Simulation summary

crystal & symmetry & case & theory & calculated E_gap [eV] & experiment \\
\hline
orthorhombic As2 O1 Si2 & Cmc2_1, No. 36 & - & PBEsol & 0.99 & - \\
orthorhombic Bi2O3 (bismuth oxide) & Fdd2, No. 43 & - & PBE & 2.12 & Bi2O3 (phase not stated): band gap = 2.8 eV (300 K, direct) \\
t-ZrO2 & - & -1.5% biaxial strain in the (001) plane, other dimensions held & HSE06@PBE & 6.14 & unstrained ZrO2 (tetragonal, P42/nmc): band gap = 5.8 eV \\
La2Bi & I4/mmm & - & rSCAN & 0.00 & - \\
YBi2O4Cl & P4/mmm & +1.5% biaxial strain in the (110) plane & PBEsol & 1.31 & YBi2O4Cl (P4/mmm): optical gap = 2.5 eV (from a Tauc plot that assumes an indirect gap, at an unstated temperature, by diffuse reflectance, on a powder) \\
orthorhombic Sc3Al2N5 (scandium aluminum nitride) & Immm, No. 71 & +3% shear strain between [100] and [001] & LDA & 0.40 & - \\
rhombohedral TiAlN2 (titanium aluminum nitride) & R3m, No. 160 & - & rev-vdW-DF2 & 0.00 & - \\
4H-SiC & - & - & HSE06@PBE & 3.17 & band gap = 3.23 eV (4H, approximate) \\
B2 N1 P1 & - & 2D slab, -0.8% uniaxial strain along a shortest lattice vector & LAK & 2.01 & - \\
Bi2InGaO6 & P-6m2 & - & GW (G₀W₀@PBE) & 2.03 & - \\
trigonal Sn2ZrMo2S10 (tin zirconium molybdenum sulfide) & P-3m1, No. 164 & - & LDA & 0.00 & - \\
tetragonal Pd5InAs (palladium indium arsenide) & P4/mmm, No. 123 & +1.5% biaxial strain in the (001) plane & PBEsol & 0.00 & - \\